GW (G0W0@PBE) run on Ag2CO3 (No. 11) finished: calculated band gap = 1.79 eV [experimental value: band gap 2.5 eV (monoclinic)]
AM05 run on zinc-blende BiIn finished: calculated band gap = 0.00 eV
PBE run on Ru2Al3 (I4/mmm), (001) surface, 14.2 Å film finished: calculated band gap = 0.00 eV
r2SCAN+SOC run on TaC, (11-20)-oriented slab, about 11 Å thick, with Ge for the outermost C finished: calculated band gap = 0.00 eV
PW91 run on BiSb3Se2Te3S, sheet finished: calculated band gap = 0.60 eV
HSE06@PBE run on NaLiSiH6 (F-43m), (110) surface, 7.5 Å film finished: calculated band gap = 2.73 eV
PBE0@PBE run on (100)-oriented ordered Hf0.5Zr0.5O2 surface (No. 59), 3.6 Å film finished: calculated band gap = 6.24 eV
LDA run on ordered GeS0.5Se0.5 (No. 11) finished: calculated band gap = 0.52 eV [experimental value: GeS0.5Se0.5 (alloy, Pnma): band gap 1.28 eV (optical absorption)]
WC run on Mg2SnS3 (P-3m1), (10-10) surface, 13.1 Å film finished: calculated band gap = 1.19 eV
HSE06@PBE run on (11-20)-oriented 4H-ZnS surface (No. 186), 9.5 Å film finished: calculated band gap = 3.78 eV [experimental value: bulk ZnS (4H, P63mc): band gap 3.85 eV]
PBE run on Al2GaN3 (No. 8) finished: calculated band gap = 3.20 eV [experimental value: Al2GaN3 (alloy, P63mc): band gap 4.87 eV (film, optical transmittance and reflectance)]
PBEsol run on Ti2NbN3 (Immm), (010) surface, 4.3 Å film finished: calculated band gap = 0.00 eV
AM05 run on Fe2S3 (No. 167) finished: calculated band gap = 0.00 eV
r²SCAN run on (0001)-oriented ordered Sn0.5Ge0.5 surface (No. 166), 7.2 Å film, hydrogen-capped finished: calculated band gap = 0.24 eV
rVV10 run on ordered HfS1.5Se0.5 (No. 8), isolated sheet, 3 layers finished: calculated band gap = 0.88 eV
HSE06@PBE run on (11-20)-oriented ordered Cs0.5Rb0.5H surface (No. 166), 6.6 Å film finished: calculated band gap = 2.73 eV